First-principles data

Crystal; Symmetry; Theory; Refractive index; Birefringence Δn; experiment
HoCuGeCl6; R3; r²SCAN, of the electrons alone, at long wavelengths; 1.936; 0.061; -
K2Dy3O(BO3)3; Cm; r²SCAN, of the electrons alone, at long wavelengths; 1.762; 0.068; -
buetschliite (K2Ca(CO3)2); -; HSE06, of the electrons alone, at long wavelengths; 1.538; 0.147; refractive index = 1.605 (at 589 nm, in the basal plane)
IrAsTe; P213; r²SCAN, of the electrons alone, at long wavelengths; 4.132; 0.000; -
NdAlO3; R-3c; r²SCAN, of the electrons alone, at long wavelengths; 2.060; 0.028; -
K2LaNb5O15; P4/mbm; r²SCAN, of the electrons alone, at long wavelengths; 2.327; 0.057; -
BiCd2VO6; Cmc21; r²SCAN, of the electrons alone, at long wavelengths; 2.164; 0.149; -
Sn2SeBr2; R-3m; r²SCAN, of the electrons alone, at long wavelengths; 2.945; 0.733; -
TlScO2; R-3m; r²SCAN, of the electrons alone, at long wavelengths; 2.806; 0.458; -
BaBe2(PO4)2; P-3; r²SCAN, of the electrons alone, at long wavelengths; 1.596; 0.013; BaBe2(PO4)2 (minjiangite, P6/mmm): refractive index = 1.602 (single crystal, at 589 nm, along c)
NaLuO2; R-3m; r²SCAN, of the electrons alone, at long wavelengths; 1.850; 0.210; -
dimagnesium silicate; P-3m1; r²SCAN, of the electrons alone, at long wavelengths; 1.646; 0.025; "Mg2SiO4 (forsterite, Pnma): size of the birefringence = 0.035 (at 589 nm, gamma minus alpha); Mg2SiO4 (olivine): refractive index = 1.651 (at 589 nm, mean index)"
LiScF4; I41/a; r²SCAN, of the electrons alone, at long wavelengths; 1.561; 0.031; -
Ga6Ge2SiS3; I-42d; r²SCAN, of the electrons alone, at long wavelengths; 3.287; 0.145; -
Rb2Th2O5; C2/m; PBE, of the electrons alone; 1.840; 0.190; -
CsMgTaO4; Pna21; r²SCAN, of the electrons alone, at long wavelengths; 1.617; 0.011; -
Ba2SrZr2O7; I4/mmm; r²SCAN, of the electrons alone, at long wavelengths; 2.045; 0.016; -
CaBe2P2; P-3m1; r²SCAN, of the electrons alone; 2.933; 0.090; -
Na2Be3O4; R32; r²SCAN, of the electrons alone, at long wavelengths; 1.649; 0.003; -
NaLiWO4; Cmcm; r²SCAN, of the electrons alone; 1.649; 0.065; -
LuOF; P21/c; r²SCAN, of the electrons alone, at long wavelengths; 1.772; 0.118; -
NbSbO4; C2/c; r²SCAN, of the electrons alone, at long wavelengths; 2.459; 0.291; NbSbO4 (stibiocolumbite, Pna21): refractive index = 2.3977 (at 589 nm, least principal value, natural mineral, may contain Ta)
Sb2Se2S; R-3m; r²SCAN, of the electrons alone, at long wavelengths; 4.189; 1.440; -
BeCN2; Fmm2; r²SCAN, of the electrons alone, at long wavelengths; 1.742; 0.638; -